DFT results

Mg4ZnCd3Ga4 [P-43m] was studied in PET-OMAD-S (machine-learned potential), where its cell volume per atom equals 21.2 Å³/atom.
Within rVV10, Ge2S3 [No. 166] is found to have a DOS near E_F (about ±0.2 eV) of 0.422 states/eV per atom.
NbMn4In [No. 216] was studied in HSE12s, where its cell volume per atom equals 18.8 Å³/atom.
AgMgZn4 [No. 174] was studied in HSE06, where its cell volume per atom equals 16.1 Å³/atom.
GeZr2S3Se3 [No. 156] (biaxial ε_∥ = +1.5%, (10-10) plane) was studied in rVV10, where its cell volume per atom equals 24.2 Å³/atom.
Within LDA, Sc3Te2Se [No. 164] is found to have a cell volume per atom of 22.2 Å³/atom.
Within LDA, CsMg4PAs2 [P4/mmm] (at 1.5 GPa) (remark: without LO-TO splitting) is found to have a highest-frequency Γ mode without LO–TO splitting of 331 cm^-1.
Within HSE06, KSeAsS [No. 9] is found to have a cell volume per atom of 33.1 Å³/atom.
La3P2S [No. 71] was studied in WC (remark: without LO-TO splitting), where its highest-frequency Γ mode without LO–TO splitting equals 263 cm^-1.
Mg2Zn3O5 [R3m] was studied in PBEsol (remark: doubtful), where its average ε_∞ equals 4.151 and its direction-averaged n(0) equals 2.037.
CsRbIn2O2 [No. 8] was studied in HSE06, where its calculated E_g (direct) equals 1.930 eV, its harmonic mean of the directional hole effective masses equals 0.991 m_e, its G_VRH equals 12.64 GPa, its E_VRH equals 31.51 GPa, its VRH Poisson's ratio equals 0.246 and its speed of sound (longitudinal, polycrystalline) equals 2.764 km s⁻¹.
BaIr2BAs [No. 107] was studied in PBEsol, where its c33 equals 113.4 GPa, its c44 equals 42.84 GPa, its unscreened plasma energy averaged over polarisation directions equals 2.685 eV, its intraband plasma energy for polarisation parallel to the basal plane equals 2.580 eV, its Drude plasma energy ħω_p along the c axis equals 2.884 eV and its ρ × λ (directional average) equals 30.82 10⁻¹⁶ Ω m².
SnGe3SeS2Te [No. 6] was studied in MVS, where its harmonic mean of the directional hole effective masses equals 0.695 m_e.
La4As [No. 221] was studied in LDA, where its formation energy from the elements equals -0.28 eV atom⁻¹.
Ba3MgO [Pm-3m] (-1% biaxial strain in the (001) plane) was studied in SevenNet-0 (machine-learned potential), where its E_strain equals 0.983 meV/atom and its average in-plane stress (tensile positive) equals -0.444 GPa.
Ti2NiAl8 [P4/mmm] was studied in PBEsol, where its electron-phonon resistivity at 300 K equals 26.0 μΩ cm.
Within PBEsol, Al4C2SSe [No. 82] (applied [100]–[001] shear of +3.6%) (remark: without LO-TO splitting) is found to have a highest-frequency Γ mode without LO–TO splitting of 757 cm^-1.
Within r²SCAN, Zn2TeS [No. 26] is found to have a cell volume per atom of 23.8 Å³/atom.
Within r²SCAN, TiPtCuIn [No. 216] is found to have a cell volume per atom of 15.8 Å³/atom.
Nb2GaC MAX phase (biaxial ε_∥ = +2.4%, (11-20) plane) was studied in PBEsol, where its DOS near E_F (about ±0.2 eV) equals 0.451 states/eV per atom, its E_strain equals 17.88 meV/atom and its average in-plane stress (tensile positive) equals 8.200 GPa.
Within optB86b-vdW, Ti2Zr2BiSb [Cmcm] is found to have a DOS near E_F (about ±0.4 eV) of 1.046 states/eV per atom.
Within AM05, CrWCu2Al2 [No. 99] is found to have a cell volume per atom of 13.0 Å³/atom.
Na2AgTlBr6 [No. 146] was studied in HISS, where its calculated band gap equals 2.07 eV.
Within WC, KTaO3 [Pm-3m] is found to have a cell volume per atom of 12.7 Å³/atom. Measurements on KTaO3 (Pm-3m) find a volume of 12.69 Å³/atom (298 K, diffraction).
ScCuMnGe2 [No. 119] was studied in HSE06, where its DOS near E_F (about ±0.2 eV) equals 0.315 states/eV per atom, its spin polarization near the Fermi level equals -42.13 % and its largest atomic spin magnetic moment equals 3.979 μB.
WAlO4 [No. 65] (under biaxial strain of +2% in the (001) plane, other dimensions fixed) was studied in PBEsol, where its lowest zone-center optical phonon frequency (negative if imaginary) equals 177.2 cm^-1.
Sr2AgMg [No. 38] was studied in r²SCAN+D3(BJ), where its DOS near E_F (about ±0.2 eV) equals 0.718 states/eV per atom and its average electron speed at the Fermi level equals 4.543 10⁵ m/s.
Within r²SCAN, PbBi2TiO6 [R3] is found to have a static ε_r of 48.3.
Within optPBE-vdW, GaBP2 [No. 115] (+1% [001] uniaxial strain, lateral dimensions fixed) is found to have an E_strain of 1.029 meV/atom and an axial stress under uniaxial loading (tensile positive) of 2.093 GPa.
Sr2TiSnO6 [No. 12] was studied in HSE06, where its calculated band gap equals 4.69 eV.
GaAl3N4 [No. 31] was studied in r²SCAN+D3(BJ)-ATM, where its formation energy from the elements equals -1.42 eV atom⁻¹.
CsZnAs [No. 12] (at 2 gigapascals) was studied in PBEsol (remark: without LO-TO splitting), where its highest-frequency Γ mode without LO–TO splitting equals 276 cm^-1.